First-principles data

La$_2$Cu$_2$Zn$_4$SiGe in Pmm2, 1:1 superlattice by r2SCAN meta-GGA => calculated band gap 0.0 eV
Mg$_5$Cd$_5$Y$_2$ in Pmmm, 1:1 superlattice by PET-OMat-S (machine-learned potential) => bulk modulus 42 GPa
NbAsP in P2/c, 2:2 superlattice by LAK (remark: doubtful: it includes the strain energy of another functional's geometry) => formation energy -0.6 eV/atom
LaTaO$_4$ in P2/c by SCAN (remark: doubtful: it includes the strain energy of another functional's geometry) => formation energy -3.6 eV/atom
SrCuGe$_2$ in Cmcm by r2SCAN meta-GGA => volume 21 Å³/atom
Cu$_3$In in Pmmn by r2SCAN meta-GGA => density of states within about 0.4 eV of the Fermi level 0.305 states/eV per atom
Zr$_2$Si in I4/mcm by PET-OMat-S (machine-learned potential) => volume 19 Å³/atom [measured: volume = 19.39 Å³/atom (diffraction)]
MgMnW2O8 in P-1, 2 + 2 superlattice by mTASK (remark: not the ground state) => calculated band gap 2.7 eV
Pd4Si in Cmmm by PET-OMat-S (machine-learned potential) => formation energy -0.5 eV/atom
V$_2$Cu$_2$AlIn in P4/nmm, 2:2 superlattice by optB88-vdW => density of states within about 0.4 eV of the Fermi level 0.575 states/eV per atom
Pt$_2$AgGa in P4/mmm by MACE-MPA-0 (machine-learned potential) => bulk modulus 152 GPa
Ti$_4$Fe$_3$Ir in P4/mmm by PET-OMat-S (machine-learned potential) => shear modulus (Hill average) 73.30 GPa, Young's modulus (Hill average) 194.2 GPa, elastic constant C11 278.1 GPa, elastic constant C12 122.2 GPa, elastic constant C13 147.6 GPa, elastic constant C33 275.2 GPa